DFT results

According to PET-MAD-S 1.6+D3(BJ) (machine-learned potential), AgCuClBr [P3m1] has a lowest Γ-point phonon frequency excluding acoustic modes (imaginary reported as negative) of 15.63 cm-1.

According to rVV10, an isolated sheet of brucite (H2MgO2) (1 layer thick) has a conduction band minimum below the vacuum level of 1.36 eV.

According to TPSS, a neutral hydrogen interstitial (H_i) in LiNbO2 [P63/mmc] (referenced to the elemental phases, 32 atoms per supercell, biaxial ε_∥ = +1% in (0001)) (remark: doubtful: it includes the strain energy of another functional's geometry) has a formation energy of 2.35 eV.

At the DFT-LDA level, the (110) surface of chalcopyrite AgGaSe2 [I-42d] (8.4 Å film) (remark: doubtful: it includes the strain energy of another functional's geometry) shows a surface energy σ of 0.45 J/m^2.

At the DFT (PBEsol) level, a neutral Ge interstitial in LaAl2Ge2 [P-3m1] (under -1.5% of biaxial strain in the (0001) plane, 45-atom cell) shows an electronic density of states near the Fermi level (within about 0.4 eV) of 0.379 states/eV per atom.

According to rev-vdW-DF2, ordered Hf0.5Ti0.5O2 [C2/m] (remark: doubtful: it includes the strain energy of another functional's geometry) has a formation energy per atom of -3.49 eV per atom. Experimentally, HfTiO4 (orthorhombic alpha-PbO2 type, disordered, Pbcn) has a formation enthalpy of -2034 kJ/mol (powder, 298 K, oxide-melt solution calorimetry with tabulated oxide enthalpies).

At the DFT (PBEsol) level, ZrTi3S8 [Cm] shows an atomic volume of 20.3 Å^3/atom.

According to DFT (PBE), Pt2CuAl6(10-10) surface [P-3m1] (film 7.2 angstroms in thickness) has a ⟨d_NN⟩ of 2.477 Å, a slab thickness d between the centres of the outermost atoms of 5.835 Å and a shortest interatomic distance d_min of 2.432 Å.

According to r2SCAN meta-GGA, Ge substituting for P (site 3 of 3) in Ga4Al2P3As3 [P3m1] (1 in 9) has a unit cell dimension a of 3.924 Å, a unit-cell edge length c of 19.53 Å, a mean dopant–neighbour distance over the 4 closest atoms of 2.436 Å and a volumetric strain based on volume per atom of 0.713 %.

According to RPBE, a neutral vacancy on the hafnium sublattice (V_Hf) in HfZr2TiO8 [I-4] (supercell size: 48 atoms) has a total magnetization of the cell of 4 μB and a largest atomic spin magnetic moment of 0.746 μB.

According to r2SCAN meta-GGA, sulfur-site arsenic (As_S) in a sheet of Cu2WS4 (x_As = 25%) has a unit cell dimension a of 5.468 Å, a thickness excluding van der Waals radii of 2.615 Å, a mean dopant–neighbour distance over the 3 closest atoms of 2.395 Å and a change in the in-plane area per atom of 1.700 %.

At the DFT (PBEsol) level, C14 Mg2Y(10-10) surface (film 10.4 angstroms in thickness) shows an electronic density of states near the Fermi level (within about 0.2 eV) of 1.137 states/eV per atom.

At the DFT (PBE) level, the (100) surface of GaAlS3 [C2/m] (22.7 Å film) shows a conduction band minimum below the vacuum level of 4.65 eV.

At the HSE06@PBE level, an isolated sheet of In2SbI [P63mc] (2L) (remark: doubtful) shows an ionization potential of 4.73 eV.

According to DFT (PBE), an isolated sheet of ordered CrCl1.5Br1.5 (remark: doubtful) has a conduction band minimum below the vacuum level of 4.67 eV.

At the DFT-LDA level, Cd4SSeTe2 [Pmm2] shows a m_e* of 0.04 m_0.

At the DFT (PBEsol) level, a neutral H interstitial in rhombohedral Sb [R-3m] (32-atom cell) shows a maximum atomic displacement in the host lattice of 0.224 Å.

At the DFT (PBEsol) level, NiTiCl6 [R3] shows a largest atomic spin magnetic moment of 1.386 μB.

According to PBE0, a neutral native oxygen interstitial (O_i) in MgNiO2 [R-3m] (supercell size: 28 atoms) has a calculated maximum gap around the Fermi energy of 5.315 eV, a calculated E_gap (HOMO-LUMO) of 5.315 eV, a total magnetization of the cell of 14 μB and a largest atomic spin magnetic moment of 1.692 μB.

At the r2SCAN meta-GGA level, Ge2SiC(11-20) surface [P3m1] (film 5.2 angstroms in thickness) (remark: doubtful: it includes the strain energy of another functional's geometry) shows a surface energy σ of 0.72 J/m^2.

According to PET-OMAD-S (machine-learned potential), ordered In0.25Ga0.75Sb [Amm2] has a bulk modulus B of 47 GPa.

At the DFT (PBEsol) level, a (100) slab of rammelsbergite (NiAs2) [Pnnm] (film 4.7 angstroms in thickness) shows an E_vac − E_F of 4.80 eV.

At the DFT (PBEsol) level, L10 AuCu(110) surface [P4/mmm] (film 12.0 angstroms in thickness) shows an E_vac − E_F of 4.93 eV.

At the r2SCAN+D3(BJ) level, 4H-NbSe2 [P-6m2] shows an electronic density of states near the Fermi level (within about 0.4 eV) of 0.721 states/eV per atom.

According to SevenNet-0+D3(BJ) (machine-learned potential), an isolated sheet of Bi2AsSbSe3Te3 has a mixing enthalpy ΔH_mix with respect to Bi3SbSe3Te3 and As3SbSe3Te3 in the same 2D structure of 10.87 meV/atom.

According to DFT (PBEsol), PbCdTeSO6 [Pm] has a volumetric mass density of 6.352 g/cm^3, a ⟨d_NN⟩ of 1.877 Å, a unit cell dimension a of 3.999 Å, a lattice constant b of 5.529 Å, a unit-cell edge length c of 6.809 Å and a β (conventional cell) of 92.71 degrees.

At the r2SCAN meta-GGA level, a neutral sulfur-on-molybdenum antisite defect (S_Mo) in WMoS3Te [P3m1] (supercell size: 24 atoms) (remark: doubtful: the moment doesn't fit the electron count, so bands are partly filled on this k-mesh) shows a total magnetization of the cell of 0.713 μB and a largest atomic spin magnetic moment of 0.151 μB.

According to PBE+D3(BJ), Bi5SbSe4Te5 [P3m1] has an isotropic shear modulus μ (Hill approximation) of 24.17 GPa, a Young's modulus (Voigt–Reuss–Hill average) of 60.13 GPa, a c11 of 81.02 GPa and a c12 of 21.35 GPa.

At the r2SCAN meta-GGA level, the (010) surface of TaNbP2 [Pmm2] (5.0 Å film) shows an E_vac − E_F of 4.62 eV.

At the PET-OMAD-S (machine-learned potential) level, tetragonal WB(110) surface (film 6.6 angstroms in thickness) shows a surface energy σ of 2.56 J/m^2.

According to PET-OMAD-S (machine-learned potential), ordered AlP0.5As0.5 [Cm] has a formation energy per atom of -0.50 eV per atom.

At the PBE+D3(BJ) level, InGaAlP3 [P3m1] (remark: doubtful: it includes the strain energy of another functional's geometry) shows a formation energy per atom of -0.37 eV per atom.